Computed values

As measured, InS (orthorhombic, Pnnm) has a band gap of 1.9 eV.
Task: estimate the PBE0@PBE result for InS in P-6m2, #187.
Answer: computed energy band gap 2.17 eV

Q: What does PBE+D3(BJ) give for a free-standing 2D crystal of Sn2NBr in Pmn21, #31 (1 layer)?
A: The computed energy band gap is 0.52 eV.

In the lab, bulk MgTe (phase not stated) shows a band gap of 3.6 eV.
Q: What does PBE+D3 give for the rock salt MgTe (001) surface (17.9 Å film)?
A: The computed energy band gap is 0.59 eV.

Task: estimate the mBJ result for MgZn2Cd3O6 in Cm, #8.
Answer: computed energy band gap 2.18 eV

When bulk NbSiAs (PbFCl type, P4/nmm) is measured, the band gap is 0 eV (a metal, no gap).
Task: estimate the PBE+SOC result for the NbSiAs (100) surface in P4/nmm, #129 (7.0 Å film).
Answer: computed energy band gap 0.00 eV

As measured, bulk GeO2 (rutile, P42/mnm) has a band gap of 4.68 eV (10 K, optical absorption).
Task: estimate the HSE06@PBE result for the rutile GeO2 (110) surface in P42/mnm, #136 (15.7 Å film).
Answer: computed energy band gap 3.15 eV

Q: What does PW91 give for rhombohedral LaOF in R-3m, #166?
A: The computed energy band gap is 4.23 eV.

Task: estimate the DFT-HSE06 result for a sheet of Sn3PbSe4.
Answer: computed energy band gap 1.33 eV

Task: estimate the r2SCANh result for M′-type NdTaO4.
Answer: computed energy band gap 4.15 eV

Task: estimate the HSE06@PBE result for the CuPt-ordered Al0.5Ga0.5As (11-20) surface (4.0 Å film).
Answer: computed energy band gap 2.38 eV

Measurements on bulk InGaS3 (P61) find a band gap of 2.73 eV (imaging spectroscopic ellipsometry).
Q: What does HSE06@PBE give for the InGaS3 (010) surface in Cm, #8 (3.8 Å film)?
A: The computed energy band gap is 2.22 eV.

Task: estimate the DFT (LDA) result for a (101)-oriented film of BaCu2As2 (about 8 Å thick (on the ordered crystal's own axes), with P for the outermost As).
Answer: computed energy band gap 0.00 eV

Q: What does DFT-PBEsol give for a (10-10)-oriented film of K2RhF6 (about 10 Å thick, with Na for the outermost K)?
A: The computed energy band gap is 0.00 eV.

Task: estimate the HSE06@PBE result for Li4Sn3GeN4O4 in P1.
Answer: computed energy band gap 3.21 eV

Task: estimate the DFT-PBEsol result for ordered Sn0.5Ge0.5O2 in Pmn21, #31.
Answer: computed energy band gap 0.97 eV

Task: estimate the RPBE+D3(BJ) result for ordered HgSe0.5Te0.5 in P3m1, #156.
Answer: computed energy band gap 0.00 eV

Task: estimate the DFT-PBEsol result for ordered Hf0.5Zr0.5C in R-3m, #166.
Answer: computed energy band gap 0.00 eV

Q: What does HSEsol give for Zn2Ge2AsP3 in C2, #5?
A: The computed energy band gap is 1.64 eV.

In experiments on bulk Ga2PAs (alloy, F-43m), the band gap is 2.0 eV (300 K).
Q: What does HSE06@PBE give for the (11-20) surface of CuPt-ordered Ga2PAs in R3m (7.8 Å film)?
A: The computed energy band gap is 1.71 eV.

Task: estimate the r2SCAN+rVV10 result for a (10-10)-oriented film of AlAs (about 14 Å thick, with Sb for the outermost As).
Answer: computed energy band gap 0.89 eV

Task: estimate the DFT-r2SCAN result for the Na2ThF6 (10-10) surface in P-62m, #189 (5.2 Å film).
Answer: computed energy band gap 7.05 eV

Q: What does DFT-HSE06 give for the Sc2GaN3 (100) surface in Cmc21, #36 (16.1 Å film)?
A: The computed energy band gap is 1.86 eV.

Q: What does HSEsol give for the (11-20) surface of Al5P2As3 in R3m (8.0 Å film)?
A: The computed energy band gap is 1.88 eV.

In the lab, bulk YPtSb (F-43m) shows a band gap of 0.16 eV (high-temperature resistivity).
Q: What does DFT-PBE give for the half-Heusler YPtSb (110) surface (4.6 Å film)?
A: The computed energy band gap is 0.18 eV.

Q: What does DFT-PBEsol give for the CdSiN2 (11-20) surface in R3m, #160 (7.8 Å film)?
A: The computed energy band gap is 0.55 eV.

Q: What does DFT-PBE give for the (100) surface of PNbS4 in I-4 (5.6 Å film) (remark: doubtful: the cells may differ in a second way, such as a distortion that only some of them made, so their differences needn't come from the stated change)?
A: The computed energy band gap is 1.34 eV.

Experiment gives In0.5Ga0.5N (alloy, wurtzite, P63mc) a band gap of 1.75 eV (film, 295 K, optical absorption).
Q: What does GW (G0W0@PBE) give for ordered In0.5Ga0.5N in P3m1, #156?
A: The computed energy band gap is 0.77 eV.

Task: estimate the DFT-PBE result for the EuCuO2 (11-20) surface in R-3m, #166 (3.7 Å film).
Answer: computed energy band gap 0.00 eV

Q: What does HSE06+D3(BJ) give for TlAlPAs in P3m1?
A: The computed energy band gap is 0.87 eV.

Q: What does HSEsol give for ordered Sn0.5Ge0.5Se in Pmc21, #26?
A: The computed energy band gap is 1.07 eV.

When bulk BiOCl (P4/nmm) is measured, the band gap is 3.19 eV.
Task: estimate the HSE06@PBE result for a sheet of tetragonal BiOCl in P4/nmm (1 layer).
Answer: computed energy band gap 3.78 eV

Task: estimate the HSE06@PBE result for the K4ZnP2 (11-20) surface in R-3m, #166 (11.2 Å film).
Answer: computed energy band gap 1.22 eV